formula & symmetry & case & functional & result & lab value \\
\hline
barium monogermanide & Cmcm & - & DFT-PBE & a 5.076 Å; cell length b 12.17 Å; lattice constant c 4.340 Å; mass density 5.200 g/cm^3; average nearest-neighbor distance 3.066 Å & a = 5.062, b = 11.954, c = 4.301 Å (X-ray diffraction, on the paper's own axes) \\
Cd5Zn3Te8 & Cm & - & DFT-PBE & a 29.93 Å; cell length b 4.554 Å; lattice constant c 7.919 Å; mass density 5.497 g/cm^3; average nearest-neighbor distance 2.749 Å; conventional unit cell angle β 95.22 ° & - \\
ordered MoS₁.₅Se₀.₅ & P3m1 & - & PBE+D3(BJ) & a 3.179 Å; lattice constant c 12.22 Å; mass density 5.700 g/cm^3; average nearest-neighbor distance 2.421 Å & - \\
NbO₆Sr₂Ti & P4/mmm & - & DFT-PBE & a 4.005 Å; lattice constant c 8.002 Å; mass density 5.330 g/cm^3; average nearest-neighbor distance 2.147 Å; minimum distance from Ti to its nearest neighbors 1.989 Å; largest Ti–ligand distance in the first coordination shell 2.003 Å & - \\
ordered Mg₀.₅Zn₀.₅Cl₂ & P-4m2 & -2% axial strain in the [110] direction & r²SCAN+D3(BJ) & a 3.744 Å; lattice constant c 10.48 Å; mass density 2.617 g/cm^3; average nearest-neighbor distance 2.306 Å; minimum distance from Zn to its nearest neighbors 2.283 Å; largest Zn–ligand distance in the first coordination shell 2.283 Å & - \\
NbTe₄W & P-6m2 & biaxially strained by +1% in the (0001) plane & rev-vdW-DF2 & a 3.637 Å; lattice constant c 13.79 Å; mass density 8.274 g/cm^3; average nearest-neighbor distance 2.776 Å; minimum distance from W to its nearest neighbors 2.754 Å; largest W–ligand distance in the first coordination shell 2.754 Å & - \\
Se₄SnW & P2/m & - & rev-vdW-DF2 & a 5.802 Å; cell length b 3.585 Å; lattice constant c 6.924 Å; mass density 7.141 g/cm^3; average nearest-neighbor distance 2.581 Å; conventional unit cell angle β 93.11 ° & - \\
CdO₆Zn₅ & P3m1 & - & DFT-PBE & a 3.331 Å; lattice constant c 16.36 Å; mass density 5.653 g/cm^3; average nearest-neighbor distance 2.013 Å; minimum distance from Cd to its nearest neighbors 2.170 Å; largest Cd–ligand distance in the first coordination shell 2.245 Å & - \\
N₂STi₂ & Cmc2₁ & under an applied pressure of 8 GPa & DFT-PBEsol & a 10.96 Å; cell length b 6.442 Å; lattice constant c 3.985 Å; mass density 3.677 g/cm^3; average nearest-neighbor distance 1.990 Å; minimum distance from N to its nearest neighbors 1.929 Å & - \\
Al₉Ru₂ & P2₁/c & under an applied pressure of 6 GPa & DFT-PBE & a 6.226 Å; cell length b 6.443 Å; lattice constant c 8.626 Å; mass density 4.300 g/cm^3; average nearest-neighbor distance 2.488 Å; minimum distance from Ru to its nearest neighbors 2.443 Å & - \\
O₆PbSrTi₂ & P4/mmm & - & DFT (r2SCAN) & a 3.925 Å; lattice constant c 7.858 Å; mass density 6.673 g/cm^3; average nearest-neighbor distance 2.121 Å & - \\
AsCCaN & R3m & - & DFT-PBEsol & a 4.133 Å; lattice constant c 16.66 Å; mass density 2.850 g/cm^3; average nearest-neighbor distance 1.694 Å & - \\
CGa₂S & R3m & +1% axial strain in the [0001] direction & DFT-PBEsol & a 3.500 Å; lattice constant c 18.54 Å; mass density 4.650 g/cm^3; average nearest-neighbor distance 2.089 Å; minimum distance from C to its nearest neighbors 1.977 Å; largest C–ligand distance in the first coordination shell 2.051 Å & - \\
K2Ni2Si2O7 & P-31m & - & PBE+U & a 5.121 Å; lattice constant c 6.614 Å & - \\
CaFe₄Ge₄Ho & P4/mmm & - & DFT-PBE & a 3.919 Å; lattice constant c 10.64 Å & - \\
CuMnO₂Tl & Pnma & - & PBE+U & a 8.178 Å; cell length b 3.173 Å; lattice constant c 12.98 Å & - \\